Calculated properties

At the DFT (LDA) level, the Ag$_{2}$HgSI$_{2}$ (100) surface in Cmc2$_{1}$ (13.6 Å thick layer) (remark: doubtful: it includes the strain energy of another functional's geometry) shows a surface energy γ of 0.21 J m-2. According to DFT-HSE06, the ScSe (11-20) surface in P-6m2 (9.0 Å thick layer) has a calculated band gap of 0.00 eV. According to PET-OMAD-S (machine-learned potential), the (001) surface of Nb2VAu2 in I4/mmm (15.2 Å film) has a surface energy γ of 1.46 J m-2. In the lab, undoped AgBr (Fm-3m) shows a band gap of 2.69 eV (4.2 K, optical absorption). At the GFN1-xTB (tight binding) level, a neutral missing Ag atom (v$_{\mathrm{Ag}}$) in rock salt AgBr (32-atom host supercell) shows a calculated maximum gap around the Fermi energy of 1.841 eV and a calculated E$_{LUMO}$ − E$_{HOMO}$ of 0.000 eV. According to HISS, MgBeSn$_{2}$As$_{4}$ in I-4 has a calculated band gap of 1.55 eV. Experiment gives undoped As2Se3 (monoclinic, P21/c) an optical gap of 2.0 eV (single crystal, 10 K, direct-transition fit to absorption edge). At the DFT (LDA) level, Co on the As site (Co$_{\mathrm{As}}$) (site 1 of 2) in monoclinic As$_{2}$Se$_{3}$ in P2$_{1}$/c (1-in-16 replacement) shows a calculated maximum gap around the Fermi energy of 0.446 eV and a calculated E$_{LUMO}$ − E$_{HOMO}$ of 0.446 eV. At the DFT-HSE06 level, Te on the Se site (Te$_{\mathrm{Se}}$) (site 1 of 2) in Pb$_{4}$SSe$_{3}$ in Cmmm (1-in-12 replacement) shows a calculated maximum gap around the Fermi energy of 0.708 eV and a calculated E$_{LUMO}$ − E$_{HOMO}$ of 0.708 eV. According to DFT-PBEsol, a slab model of the (10-10) surface of Hf$_{6}$Sb$_{2}$As (about 13 Å thick, orientation given in the ordered crystal's axes, with niobium in place of the outermost hafnium) has an average nearest-neighbor distance ⟨d$_{NN}$⟩ of 2.761 Å, a height difference Δz between the highest and lowest atoms of 10.98 Å and a substituent–host NN distance in the slab of 2.630 Å. At the DFT-PBEsol level, a neutral missing Zn atom (v$_{\mathrm{Zn}}$) (12-fold site) in Au$_{2}$Zn$_{2}$Al in P2/c (vs. pure elements, 30 atoms/cell) (remark: doubtful) shows an E$_{form}$ of 0.90 eV. According to DFT-r2SCAN, the MnFe$_{2}$Ge (110) surface in Fm-3m (4.0 Å thick layer) (remark: doubtful: it includes the strain energy of another functional's geometry) has a surface energy γ of 1.10 J m-2. According to DFT-r2SCAN, Ta3Nb3Mo2 in R-3m has an E$_{f}$ of -0.04 eV atom⁻¹. According to DFT-r2SCAN, HfZrMo4O16 in C2 (remark: doubtful) has a hole effective mass m$_{h}$* harmonically averaged over directions of 2.100 m_0.